Calculated properties

According to GW (G₀W₀@PBE), fluorite CaF2 (uniaxial strain ∥ [001]: +3%) has a calculated smallest direct gap of 10.79 eV. As measured, unstrained CaF2 (Fm-3m) has a smallest direct gap of 12.1 eV (far-UV reflectance).
At the HSE06@PBE level, Cd2SSe [I212121] (-2% biaxial strain in the (001) plane) (remark: doubtful: the k-mesh, or the interpolation on it, may be too coarse) shows a calculated smallest direct gap of 1.596 eV.
According to vdW-DF-cx, trigonal Ga5Al5C6N2 [P3m1] (+5.4% [11-20]/[1-100] shear strain) (remark: doubtful: the gap is so narrow that the bands may be crossed or inverted) has a calculated smallest direct gap of 0.851 eV.
At the HSE06@PBE level, an atomically thin sheet of WSeTe shows a calculated smallest direct gap of 1.874 eV.
At the HSE06@PBE level, monoclinic La2LuAlO6 [C2/m] (uniaxial strain ∥ [001]: +0.8%) shows a calculated smallest direct gap of 6.122 eV.
According to HSE06@PBE, orthorhombic Y3TaO7 [Cmcm] (at 16 GPa) has a calculated smallest direct gap of 5.357 eV.
According to r²SCAN+D3(BJ), monoclinic LaLuSi2O7 [C2] (+6.75% [100]/[010] shear strain) has a calculated smallest direct gap of 5.288 eV.
At the LAK level, AlGa3Sb4 [P-43m] (-3.6% biaxial strain in the (110) plane) shows a calculated smallest direct gap of 0.565 eV.
At the HSE06 level, trigonal Cd4SSe2Te [P3m1] shows a calculated smallest direct gap of 0.661 eV.
At the HSE06@PBE level, monoclinic HfO2 [P21/c] (-3% uniaxial strain along [100]) shows a calculated smallest direct gap of 5.961 eV. In experiments on unstrained HfO2 (monoclinic, P21/c), the smallest direct gap is 5.61 eV (powder, 300 K, diffuse reflectance).
At the HSE06@PBE level, monoclinic Ge6SeTe5 [Cm] (+1% equibiaxial strain in (001)) shows a calculated smallest direct gap of 1.027 eV.
According to HSE06@PBE, Ba3Si6N2O12 [P-3] (+2% uniaxial strain along [1-100]) has a calculated smallest direct gap of 6.536 eV.
At the GW (G₀W₀@PBE) level, AlSb [F-43m] (+4.5% biaxial strain in the (111) plane, other dimensions held) shows a calculated smallest direct gap of 1.214 eV. Experiment gives AlSb (F-43m) a smallest direct gap of 2.22 eV (single crystal, 300 K, p-type, electroreflectance).
At the LDA level, tetragonal YGe2TaO8 [I-4m2] shows a calculated smallest direct gap of 3.453 eV.
According to HSE06@PBE, tetragonal CdSnO2 [P4mm] (at 1.5 GPa) has a calculated smallest direct gap of 1.421 eV.
At the HSE03 level, wurtzite ZnTe [P63mc] shows a calculated smallest direct gap of 2.119 eV. Experiment gives ZnTe (P63mc) a band gap of 2.3 eV (nanostructure, micro-photoluminescence of single nanowires at room temperature).